When the (001) surface plane of Ti6O7 (titanium oxide) in C2/m is calculated with DFT-r2SCAN, the adsorption energy of CO by r2SCAN is -1.595 eV.

When the (131) surface plane of Fe2CoB2 (iron cobalt boride) in Cmmm is calculated with DFT-r2SCAN, the work function is 4.44 eV.

We ran DFT-r2SCAN on Pa2PtAl3 in P63/mmc and found that its shear modulus is 75 GPa and its Young's modulus is 188 GPa.

When Au1 Ge1 Te1 in Pmn21 is calculated with r2SCAN+D4, the calculated band gap is 0.00 eV.

When the (01-11) surface plane of Zr-Be-In compound Zr2Be2In in P-3m1 is calculated with DFT-r2SCAN, the surface energy is 0.13 J/m².

We ran RPBE on C2 Se1 U2 (101) in C2/c (slab: large) and found that its adsorption energy of H by RPBE is 0.23 eV, its adsorption energy of CH3 by RPBE is 0.60 eV and its adsorption energy of H less that of CH3 by RPBE is -0.37 eV.

We ran vdW-DF3-opt2 on monoclinic tantalum ditelluride (20-1) in C2/m and found that its work function is 4.99 eV.

When MnSn2Br6 (manganese tin bromide) in C2/m is calculated with r2SCAN+rVV10, the calculated least direct gap is 2.64 eV.

We ran HSE06, as a correction to r2SCAN+rVV10 on chalcopyrite BeSiAs2 (110) in I-42d and found that its ionisation energy by HSE06 is 5.50 eV and its electron affinity by HSE06 at the most stable face is 3.95 eV.

When HgAs (mercury arsenide) in P-3m1 is calculated with r2SCAN+D4, the volume is 27.4 Å³ per atom.

In the lab, Zn2SbN3 (alloy, P63mc) shows a band gap of 1.55 eV (film, 4.25 K, near-band-edge photoluminescence). When wurtzite-derived zinc antimony nitride is calculated with DFT-HSE06, the calculated least direct gap is 1.51 eV and the calculated band gap with spin-orbit coupling is 1.51 eV.

Measurements on BiNiO3 (P-1) find an ordered moment of 1.76 μB (for Ni, 5 K, neutron powder diffraction). We ran r2SCAN+U on triclinic perovskite bismuth nickelate and found that its largest atomic moment is 1.66 μB, its magnetisation is 0.00 T and its lead of parallel spins over the best other order is -57 meV per magnetic atom.

When As1 Cu3 S3 Se1 in Cm is calculated with DFT-HSE06, the calculated band gap is 0.40 eV.

When magnesium thiogallate (001) in Imma is calculated with DFT-r2SCAN, the surface energy is 0.24 J/m².

We ran DFT-r2SCAN on CaHf2P3 (calcium hafnium phosphide) in P63/mmc and found that its density is 6.77 g/cm³, its energy above competing phases is 24 meV/atom, its cohesive energy is 5.59 eV/atom and its states at Fermi level is 0.34 per eV per atom.

We ran DFT-r2SCAN on Ba3FeNb2O9 in P-3m1 and found that its density is 6.44 g/cm³ and its energy above competing phases is -4 meV/atom.